SnCSi<sub>6</sub> (space group P-42m) (+0.75% axial strain in the [001] direction) was studied in GFN1-xTB (tight binding), where its volume per atom equals 19.8 A^3/atom.
KBiHf<sub>2</sub>O<sub>6</sub> (space group C2/m) was studied in HSE06@PBE, where its computed energy band gap equals 4.12 eV.
AgCuCr<sub>2</sub>Se<sub>4</sub> (space group Cm) (ε<sub>biax</sub> = +2% in the (001) plane) was studied in LDA, where its largest single-site spin moment (m<sub>max</sub>) equals 2.845 μB, its strain energy equals 6.168 meV per atom and its mean biaxial stress (tension positive) equals 2.676 GPa.
Ba2BiTaO6 (space group R-3) (-3% biaxial strain in the (10-10) plane) was studied in PBE0@PBE, where its computed E<sub>g</sub> (direct) equals 3.871 eV. Experiment gives Ba2BiTaO6 (R-3) a band gap of 3.2 eV (film, 40 nm, optical absorption).
Fe<sub>2</sub>Co<sub>3</sub>Pt<sub>3</sub> (space group Fmmm) (at the lattice parameters of Fe<sub>2</sub>Co<sub>3</sub>Ni<sub>3</sub>) was studied in PBEsol, where its average DOS within approximately ±0.2 eV of the Fermi level equals 1.054 states/eV per atom and its largest single-site spin moment (m<sub>max</sub>) equals 2.413 μB.
Within PBEsol, aluminium antimonide (ε<sub>biax</sub> = +1% in the (111) plane) is found to have a volume per atom of 29.8 A^3/atom. As measured, unstrained AlSb (F-43m) has a volume of 28.86 Å³/atom (diffraction).
Within PBE+U, SrLaNi₃O₇ (space group #8) is found to have a cell parameter a of 11.42 angstrom, a cell parameter along the b axis of 11.40 angstrom, a unit-cell edge length c of 5.313 angstrom and a lattice angle β of the conventional cell of 90.00 °.
Within PW91, cubic CsPbCl3 (space group Pm-3m) is found to have an electron effective mass m* of 0.29 mₑ.
Within PET-OMat-S (machine-learned potential), an atomically thin sheet of plumbous bromide (biaxially strained in plane by +1.2%) is found to have a strain energy of 1.000 meV per atom and a mean normal membrane stress (tension positive) of 0.225 N/m.
Na<sub>3</sub>LiFeO<sub>3</sub> (space group Cc) was studied in PBE+U, where its net spin moment equals 0.00 μB per atom.
CuPt-ordered InGaP2 (space group R3m) (+1.5% biaxial strain in the (0001) plane, other dimensions held) was studied in PBEsol, where its electron effective mass m* equals 0.05 mₑ. In experiments on InGaP2 (partially ordered, R3m), the electron mass is 0.08 m_e (film, from linear shift of interface free-electron to acceptor line in GaAs/InGaP2 heterostructure, magneto-photoluminescence).
Ba3Nb2SnO9 (space group P4/mmm) was studied in r²SCAN, where its average DOS within approximately ±0.4 eV of the Fermi level equals 0.188 states/eV per atom.
InAlNAs (space group Pmm2) was studied in PBE, where its average DOS within approximately ±0.2 eV of the Fermi level equals 0.237 states/eV per atom and its mean magnitude of the group velocity on the Fermi surface equals 7.064 10⁵ m/s.
TiNiCuZn (space group P4mm) was studied in MACE-MPA-0 (machine-learned potential), where its volume per atom equals 13.4 A^3/atom.
Within revPBE, galena (lead monosulfide) (space group Fm-3m) (+2.4% axial strain in the [001] direction) is found to have a computed energy band gap of 0.73 eV. In experiments on unstrained PbS (cubic, Fm-3m), the band gap is 0.41 eV (298 K).
Within PET-MAD-S 1.6 (machine-learned potential), K<sub>5</sub>RbS<sub>6</sub> (space group Amm2) (ε<sub>biax</sub> = -1.5% in the (100) plane) is found to have a volume per atom of 30.6 A^3/atom.